When trigonal BaCd$_2$P$_2$ in P-3m1, No. 164 (-0.8% biaxial strain in the (0001) plane) is calculated with PW91, the computed band gap is 0.70 eV. As measured, unstrained BaCd2P2 (P-3m1) has a band gap of 1.51 eV (extrapolated with Varshni's formula, for 0 K, by photoluminescence).

We ran LDA on trigonal Cu$_2$InGaO$_4$ in P-3m1, No. 164 and found that its lowest zone-center optical phonon frequency (negative if imaginary) is 36.21 cm⁻¹.

We ran PBEsol on monoclinic IrCu in C2/m, No. 12 and found that its volume is 13.5 Å3/atom.

When monoclinic Ca$_2$WMoO$_8$ in C2, No. 5 (-2.4% uniaxial strain along [010]) is calculated with optB88-vdW (remark: doubtful), the effective mass of electrons is 4.65 m₀.

When Pt5Ge2Si3 in C2/m is calculated with MACE-MPA-0 (machine-learned potential), the volume is 16.5 Å3/atom.

We ran r²SCAN on monoclinic YScAlInN$_4$ in Cm, No. 8 (-1.2% uniaxial strain along [001]) and found that its lattice parameter a is 10.64 angstrom, its unit-cell parameter b is 3.183 angstrom, its unit cell dimension c is 5.714 angstrom, its theoretical density is 5.735 g cm⁻³, its mean nearest-neighbour (NN) spacing is 2.137 angstrom and its minimum first-shell coordination distance d$_{min}$ of Al is 1.946 angstrom.

We ran PBE0 on rhombohedral CdZnTe$_2$ in R3m, No. 160 and found that its computed band gap is 2.41 eV.

When hexagonal Y$_2$GaAlO$_6$ in P-6m2, No. 187 (on the lattice of Sc2GaAlO6) is calculated with GW (G0W0 from PBEsol), the computed band gap is 5.59 eV.

We ran PBE on hexagonal Ta$_4$Ti$_2$C$_3$N$_3$ in P-62m, No. 189 and found that its density of states within about 0.4 eV of the Fermi energy is 0.687 states/eV per atom.

We ran LDA on rhombohedral lanthanum gallate and found that its enthalpy of formation is -3.11 eV/atom.

When Ba2ZrTiO6 in P4/mmm (+1.2% biaxial strain in the (001) plane) is calculated with PBE, the computed band gap is 2.15 eV. As measured, unstrained Ba2ZrTiO6 (alloy, Pm-3m) has a band gap of 3.3 eV (diffuse reflectance).

When trigonal Cd$_6$S$_2$Se$_3$Te in P3m1, No. 156 is calculated with r²SCAN, the theoretical density is 5.317 g cm⁻³, the mean nearest-neighbour (NN) spacing is 2.619 angstrom, the lattice parameter a is 4.330 angstrom, the unit cell dimension c is 21.22 angstrom and the ⟨d⟩ from the Cd site to its 4 NNs is 2.655 angstrom.